| Formula | Symmetry | Case | Theory | Calculated smallest direct gap [eV] | lab value |
|---|---|---|---|---|---|
| GaBNAs | Pmn2_1, no. 31 | - | DFT-HSE06 | 1.526 | - |
| Ga2LuAlO6 | R3 | -2% uniaxial strain along [0001] | RPBE | 3.419 | - |
| GeHf2N4 | P2_1/m, no. 11 | - | DFT-PBE | 1.678 | - |
| Mg2ZnO3 | P-3m1, no. 164 | - | PBE0 | 5.517 | - |
| ZrO2 | Pca2_1, no. 29 | (001)-plane biaxial strain: -1.5%, cell clamped out of plane | PBE0@PBE | 6.736 | unstrained ZrO2 (monoclinic, P21/c): smallest direct gap = 5.3 eV (electron energy loss spectroscopy) |
| RbYS2 | R-3m, no. 166 | biaxial ε∥ = +1%, (11-20) plane | GW (G0W0 from PBE) | 4.493 | - |
| A-type Y2O3 | P-3m1, no. 164 | - | GW (G0W0 from PBE) | 6.079 | Y2O3 (cubic, Ia-3): band gap = 5.6 eV |
| SnBiSbTe4 | R3m, no. 160 | - | DFT-HSE06 | 0.571 | - |
| ordered Mg0.75Zn0.25O | P-6m2, no. 187 | - | DFT (LDA) | 2.921 | - |
| PbCl2-type BaF2 | - | - | DFT-HSE06 | 8.888 | BaF2 (fluorite, Fm-3m): smallest direct gap = 11.0 eV (single crystal, Γ15-Γ1 interband transition, above exciton peak, reflection spectra) |
| Rb2SiF6 | Fm-3m, no. 225 | - | vdW-DF | 7.167 | - |
| ordered Sn0.25Ge0.5Si0.25O2 | P3m1, no. 156 | - | AM05 | 2.230 | - |
| MgCdZn8Se10 | P3m1 | +3% biaxial strain in the (10-10) plane | DFT-PBE | 0.680 | - |
| PbGeBr4 | C2/m, no. 12 | - | PBE0@PBE | 3.945 | - |
| In2GaN3 | P3m1 | - | DFT-HSE06 | 0.938 | - |
| ordered Sc0.5Ga0.5N | P-4m2, no. 115 | +4.5% [100] uniaxial strain | DFT-PBE | 2.579 | - |